cesium iron fluoride (CsFeF4) [P4/nmm]
functional: r²SCAN
remark: not the ground state
largest single-site spin moment (m_max): 4.296 μ_B

zinc-blende HgS, substitutional Pb impurity at the Hg site, with 3.7% lead
functional: M06-2X
largest single-site spin moment (m_max): 0.054 μ_B

ZrVAt6 [P-31m], neutral Zr on the At site, 24-atom supercell
functional: CAM-B3LYP
largest single-site spin moment (m_max): 2.682 μ_B

GaAl2BAs4 [R3m], neutral Al vacancy (site 1 of 2), 32-atom supercell
functional: PBEsol+D3
largest single-site spin moment (m_max): 0.226 μ_B

2H-NbSe2, substitutional Cr impurity at the Nb site, 1 of 8 replaced
functional: HSEsol
largest single-site spin moment (m_max): 3.034 μ_B

chromium gallium nitride (Cr2GaN) [R3m]
functional: HSE
remark: doubtful: differences from other cells or methods may come from unequal k-meshes, smearings or other settings
largest single-site spin moment (m_max): 2.277 μ_B
expt.: Cr2GaN (P63/mmc): ordered moment 1.56 μB (for Cr, 6 K, neutron powder diffraction)

cadmium tin oxide (Cd2SnO4) [Pbam], substitutional Re impurity at the Sn site, 1 of 4 replaced
functional: r²SCAN+D3(BJ)
remark: doubtful: differences from other cells or methods may come from unequal k-meshes, smearings or other settings
largest single-site spin moment (m_max): 1.699 μ_B

beryllium zinc telluride (BeZnTe2) [Pmc21], neutral Zn on the Te site (site 1 of 2), 32-atom supercell
functional: r²SCAN
remark: doubtful: the result may have an error that comes from the set-up or the analysis
largest single-site spin moment (m_max): 0.208 μ_B

Ni5O8 [R-3m]
functional: HSEsol
largest single-site spin moment (m_max): 1.772 μ_B

Mg12W6O29N [Cm]
functional: r²SCAN+D3(BJ)
largest single-site spin moment (m_max): 0.630 μ_B

potassium barium vanadium fluoride (KBaVF6) [P3m1]
functional: GGA-PBEsol
largest single-site spin moment (m_max): 1.585 μ_B

americium chloride (AmCl3) [P63/m]
functional: HSE06+SOC
largest single-site spin moment (m_max): 5.301 μ_B
maximum magnitude of the site-projected orbital moment: 2.511 μ_B